At the PBE level, orthorhombic NiGe in Pnma shows an average volume per atom of 13.7 Å³/atom. When it is measured, the volume is 13.40 Å³/atom (diffraction).
At the HSE06@PBE level, a (001) slab of B1 RbF (8.6 Å thick film) shows an electron affinity (EA) of 0.69 eV.
At the LDA level, a (100) slab of TiCuAl2 in Pmn21 (6.2 Å thick film) shows a surface energy σ of 1.85 J/m2.
According to vdW-DF-cx, Ag substituting for Cu in Cu2ClBr in P42cm (1 in 16) (remark: doubtful: it includes the strain energy of another functional's geometry) has an energy of substitution of 0.01 eV.
According to PBE, a (100) slab of monoclinic Ga2O3 (12.1 Å thick film) has a mean nearest-neighbor separation of 1.889 Å, a height difference between the highest and lowest nuclei in the film of 10.22 Å and a separation of the closest pair of atoms of 1.852 Å.
At the HSE06@PBE level, GeSiC2 in I-42d shows a calculated bandgap of 2.39 eV.
At the PBE+D3(BJ) level, a sheet of In2S3 in R-3m (2 layers) shows a cleavage energy of 0.35 J/m2.
At the SevenNet-l3i5 (machine-learned potential) level, Sn4S5Se3 in Cm shows an average volume per atom of 26.0 Å³/atom.
At the PBE level, neutral N in an interstitial position (N_{i}) in L12 AuCu3 in Pm-3m (32-atom simulation cell, Au-rich chemical potentials) (remark: doubtful) shows a ΔEf of 1.87 eV.
At the PBEsol level, neutral H in an interstitial position (H_{i}) in In2AlNAs2 in Imm2 (supercell of 30 atoms) shows a N(E) within ~0.4 eV of EF of 0.147 states/eV per atom.
At the PBE level, the (100) surface of PtCuAl4 in I422 (12.3 Å film) shows a calculated bandgap of 0.00 eV.
According to PBEsol, W4Mo in C2/m has an average volume per atom of 15.6 Å³/atom.